First-principles data

| Formula | Symmetry | measured | Functional | Remark | Result |
|---|---|---|---|---|---|
| α-CuV$_2$O$_6$ | No. 2 | ordered moment 0.72 μB (for Cu, assuming one of two possible magnetic structures, extrapolated to 0 K, by neutron diffraction, on a powder) | r2SCAN+U+rVV10 | - | site magnetic moment (max.) 0.71 μB; saturation magnetization 0.00 T; FM stabilisation energy against the most favourable competing order -6 meV per magnetic atom |
| ZnCoP2S6 | P21 | - | r2SCAN+rVV10 | - | site magnetic moment (max.) 2.48 μB; saturation magnetization 0.00 T; FM stabilisation energy against the most favourable competing order -3 meV per magnetic atom |
| CrTi$_{23}$O$_{48}$ | No. 1 | - | r2SCAN+U | the magnetic order is undecided | site magnetic moment (max.) 1.59 μB |
| Ni$_3$Pd$_2$ | No. 166 | - | DFT (r2SCAN) | the magnetic order is undecided | site magnetic moment (max.) 1.00 μB; saturation magnetization 0.58 T; spin polarization ratio at the Fermi energy (absolute value) 63 %; FM stabilisation energy against the most favourable competing order 2 meV per magnetic atom |